C8H6IN (P-1) by PET-OMAD-S+D3(BJ) (machine-learned potential) -> E_form 0.05 eV/atom
intermetallic W2Ru5Pt (#38) by PET-OMat-S (machine-learned potential) -> E_form -0.16 eV/atom
Ti3RuZn2 (P4/mmm) by OFR2 (remark: doubtful: it includes the strain energy of another functional's geometry) -> E_form -0.40 eV/atom
PbSnZnSe3 (Imm2) by LDA (remark: doubtful: it includes the strain energy of another functional's geometry) -> E_form -0.38 eV/atom
Hf2S2TeSe (#44) by GGA-PBEsol -> E_form -1.30 eV/atom
WAs (Cmcm) by AM05 (remark: doubtful: it includes the strain energy of another functional's geometry) -> E_form 0.20 eV/atom
Ga6NP3As2 (#6) by HSE (remark: doubtful: it includes the strain energy of another functional's geometry) -> E_form -0.38 eV/atom
CuAu-type CuInS2 by r²SCAN -> E_form -0.65 eV/atom; vs measured: CuInS2 (I-42d): formation enthalpy -221.7 kJ/mol
potassium titanium bromide K2TiBr6 (#87) by PET-OMat-S+D3(BJ) (machine-learned potential) -> E_form -1.74 eV/atom; vs measured: K2TiBr6 (phase not stated): formation enthalpy -1493 kJ/mol, or -1.719 eV/atom
intermetallic Sc6PtAl2 (#189) by r²SCAN -> E_form -0.56 eV/atom
TiSiO4 (Cmmm) by MACE-MPA-0 (machine-learned potential) -> E_form -2.94 eV/atom
Ti2Nb2CN (#156) by GGA-PBEsol -> E_form -0.92 eV/atom
silver titanium chloride Ag2TiCl6 (#148) by HSE06+D3(BJ) -> E_form -1.21 eV/atom
HfTiGe2O8 (#12) by MACE-MPA-0 (machine-learned potential) -> E_form -2.57 eV/atom
intermetallic Co4Ni5Pt (#38) by GGA-PBEsol -> E_form -0.02 eV/atom
intermetallic IrRu7 (#225) by r²SCAN -> E_form 0.08 eV/atom